Simulation summary

Calculations on strontium cerate (Pnma) with HSE06 yield a volume of 15.8 Å^3/atom.
Experiment gives Eu2GeS4 (P21/m) a volume of 24.56 Å³/atom (diffraction). With r2SCAN, we obtain for alpha-Eu₂GeS₄ a volume of 24.5 Å^3/atom.